Simulation summary

Calculations on Ti5IrO12 in Cmmm with r2SCAN+U yield a formation energy of -2.89 eV/atom.
With DD-RSH-CAM with spin-orbit coupling, we obtain for Mg3Se5Sr2 in R-3m a theoretical electronic band gap of 3.49 eV.
With HSE06, we obtain for cesium hydride in Pm-3m a theoretical electronic band gap of 3.65 eV. When CsH (Fm-3m) is measured, the band gap is 4.4 eV (at zero pressure).
Calculations on the (11-22) ordered In0.25Ga0.75Sb0.75As0.25 surface in P63mc with r²SCAN yield a surface energy σ of 0.60 J/m^2.
Calculations on C3Ta2W2 in Pmc21 with r²SCAN yield a magnetic moment of 0.00 μ_B/atom.
Calculations on the (011) surface of Cu(HSO4)2 in P21/c with PBEsol yield a surface energy σ of 0.02 J/m^2.
With r²SCAN, we obtain for B14ClMg6O29P in F23 an energy relative to competing phases of 30 meV per atom.
Calculations on La3NSn in R-3m with r²SCAN yield a bulk modulus B0 of 60 GPa.
With DD-r2SCANH with spin-orbit coupling, we obtain for LuNaO4Si in Pnma a DD-r²SCANH direct–fundamental gap difference Eg,dir − Eg of 0.06 eV.
With LDA, we obtain for the (211) Cu2Mg3 surface in P4132 a surface energy σ of 1.12 J/m^2.
With HSE06, we obtain for BiCuO8W2 in P2/c a theoretical electronic band gap of 2.35 eV. Experimentally, BiCuO8W2 (P1) has a band gap of 1.97 eV (powder, band-edge photoluminescence).
Calculations on BiCs3O3 in I-43m with HSE06 yield a theoretical direct gap Eg^dir of 3.86 eV and a density ρ of 5.19 g/cm³.